DFT results

According to HSE06 with spin-orbit coupling, rhombohedral AsCdTe₃Tl (R3m) has a fraction of the CBM spin texture along a single axis (HSE06) of 50 %, a spin splitting at the bottom of the conduction band with the HSE06 hybrid functional of 25 meV, a HSE06 band gap including spin-orbit coupling of 0.37 eV, a HSE06 spin splitting at the valence band maximum of 170 meV, a CBM Rashba splitting coefficient calculated with HSE06 of 1.09 eV Å and an overall weight of one spin axis in the CB-edge spin texture with the HSE06 hybrid functional of 50 %.

At the HSE06 with spin-orbit coupling level, trigonal B₃Ga₂N₃Te₂ (P3) shows a fraction of the CBM spin texture along a single axis (HSE06) of 50 %, a spin splitting at the bottom of the conduction band with the HSE06 hybrid functional of 15 meV, a HSE06 band gap including spin-orbit coupling of 1.05 eV, a HSE06 spin splitting at the valence band maximum of 105 meV, a CBM Rashba splitting coefficient calculated with HSE06 of 0.64 eV Å and an αR (VBM, HSE06) of 0.04 eV Å.

At the HSE06 with spin-orbit coupling level, BrF5 (Cmc21) shows a fraction of the CBM spin texture along a single axis (HSE06) of 88 %, a spin splitting at the bottom of the conduction band with the HSE06 hybrid functional of 58 meV, a HSE06 band gap including spin-orbit coupling of 5.22 eV, a HSE06 spin splitting at the valence band maximum of 6 meV, a CBM Rashba splitting coefficient calculated with HSE06 of 0.27 eV Å and an overall weight of one spin axis in the CB-edge spin texture with the HSE06 hybrid functional of 87 %.

At the HSE06 with spin-orbit coupling level, BIBO (B₃BiO₆) shows a fraction of the CBM spin texture along a single axis (HSE06) of 63 %, a spin splitting at the bottom of the conduction band with the HSE06 hybrid functional of 336 meV, a HSE06 band gap including spin-orbit coupling of 4.93 eV, a HSE06 spin splitting at the valence band maximum of 64 meV, a CBM Rashba splitting coefficient calculated with HSE06 of 0.88 eV Å and an overall weight of one spin axis in the CB-edge spin texture with the HSE06 hybrid functional of 61 %. In experiments on it, the band gap is 4.55 eV (single crystal).

At the HSE06 with spin-orbit coupling level, triclinic KNaO₃Pb₂ (P1) shows a fraction of the CBM spin texture along a single axis (HSE06) of 70 %, a spin splitting at the bottom of the conduction band with the HSE06 hybrid functional of 201 meV, a HSE06 band gap including spin-orbit coupling of 1.81 eV, a uniaxial share of the spin texture around the valence band maximum, calculated with HSE06 of 59 %, a HSE06 spin splitting at the valence band maximum of 6 meV and a CBM Rashba splitting coefficient calculated with HSE06 of 1.39 eV Å.

At the HSE06 with spin-orbit coupling level, 4H-I₂Pb shows a fraction of the CBM spin texture along a single axis (HSE06) of 50 %, a spin splitting at the bottom of the conduction band with the HSE06 hybrid functional of 0.000 meV, a HSE06 band gap including spin-orbit coupling of 2.02 eV, a uniaxial share of the spin texture around the valence band maximum, calculated with HSE06 of 50 %, a HSE06 spin splitting at the valence band maximum of 1 meV and a CBM Rashba splitting coefficient calculated with HSE06 of 0.10 eV Å. In the lab, I2Pb (P63mc) shows a band gap of 2.44 eV (nanostructure, 27 nm, band-edge photoluminescence peak wavelength).

At the HSE06 with spin-orbit coupling level, Bi2Te2S (R3m) shows a fraction of the CBM spin texture along a single axis (HSE06) of 50 %, a spin splitting at the bottom of the conduction band with the HSE06 hybrid functional of 51 meV, a HSE06 band gap including spin-orbit coupling of 0.50 eV, a HSE06 spin splitting at the valence band maximum of 70 meV, a CBM Rashba splitting coefficient calculated with HSE06 of 0.75 eV Å and an overall weight of one spin axis in the CB-edge spin texture with the HSE06 hybrid functional of 50 %. Experiment gives Bi2Te2S (R-3m) a band gap of 0.22 eV (polycrystal, from the Seebeck coefficient against temperature).

At the HSE06 with spin-orbit coupling level, trigonal AgBrPbSe (P3m1) shows a fraction of the CBM spin texture along a single axis (HSE06) of 50 %, a spin splitting at the bottom of the conduction band with the HSE06 hybrid functional of 179 meV, a HSE06 band gap including spin-orbit coupling of 1.23 eV, a HSE06 spin splitting at the valence band maximum of 128 meV, a CBM Rashba splitting coefficient calculated with HSE06 of 1.89 eV Å and an overall weight of one spin axis in the CB-edge spin texture with the HSE06 hybrid functional of 50 %.

According to HSE06 with spin-orbit coupling, Ag2SnTeI2 (R3m) has a fraction of the CBM spin texture along a single axis (HSE06) of 50 %, a spin splitting at the bottom of the conduction band with the HSE06 hybrid functional of 59 meV, a HSE06 band gap including spin-orbit coupling of 1.18 eV, a HSE06 spin splitting at the valence band maximum of 208 meV, a CBM Rashba splitting coefficient calculated with HSE06 of 1.07 eV Å and an overall weight of one spin axis in the CB-edge spin texture with the HSE06 hybrid functional of 50 %.

At the HSE06 with spin-orbit coupling level, orthorhombic FHO₂Te (P2₁2₁2₁) shows a fraction of the CBM spin texture along a single axis (HSE06) of 100 %, a spin splitting at the bottom of the conduction band with the HSE06 hybrid functional of 68 meV, a HSE06 band gap including spin-orbit coupling of 4.60 eV, a HSE06 spin splitting at the valence band maximum of 54 meV, a CBM Rashba splitting coefficient calculated with HSE06 of 0.43 eV Å and an overall weight of one spin axis in the CB-edge spin texture with the HSE06 hybrid functional of 86 %.

According to HSE06 with spin-orbit coupling, triclinic As₂Hg₃S₁₂W₇ (P1) has a fraction of the CBM spin texture along a single axis (HSE06) of 94 %, a spin splitting at the bottom of the conduction band with the HSE06 hybrid functional of 32 meV, a HSE06 band gap including spin-orbit coupling of 1.53 eV, a HSE06 spin splitting at the valence band maximum of 511 meV, a CBM Rashba splitting coefficient calculated with HSE06 of 0.31 eV Å and an overall weight of one spin axis in the CB-edge spin texture with the HSE06 hybrid functional of 94 %.

According to HSE06 with spin-orbit coupling, monoclinic BrCsGeI₂ (Pc) has a fraction of the CBM spin texture along a single axis (HSE06) of 100 %, a spin splitting at the bottom of the conduction band with the HSE06 hybrid functional of 19 meV, a HSE06 band gap including spin-orbit coupling of 1.03 eV, a uniaxial share of the spin texture around the valence band maximum, calculated with HSE06 of 66 %, a HSE06 spin splitting at the valence band maximum of 1 meV and a CBM Rashba splitting coefficient calculated with HSE06 of 1.01 eV Å.

At the HSE06 with spin-orbit coupling level, SrCaZnBiAs (Cmc21) shows a fraction of the CBM spin texture along a single axis (HSE06) of 100 %, a spin splitting at the bottom of the conduction band with the HSE06 hybrid functional of 77 meV, a HSE06 band gap including spin-orbit coupling of 0.26 eV, a uniaxial share of the spin texture around the valence band maximum, calculated with HSE06 of 100 %, a HSE06 spin splitting at the valence band maximum of 227 meV and a CBM Rashba splitting coefficient calculated with HSE06 of 1.81 eV Å.

According to HSE06 with spin-orbit coupling, K2Pb2O3 (I213) has a fraction of the CBM spin texture along a single axis (HSE06) of 33 %, a spin splitting at the bottom of the conduction band with the HSE06 hybrid functional of 88 meV, a HSE06 band gap including spin-orbit coupling of 1.75 eV, a uniaxial share of the spin texture around the valence band maximum, calculated with HSE06 of 33 %, a HSE06 spin splitting at the valence band maximum of 1 meV and a CBM Rashba splitting coefficient calculated with HSE06 of 0.99 eV Å.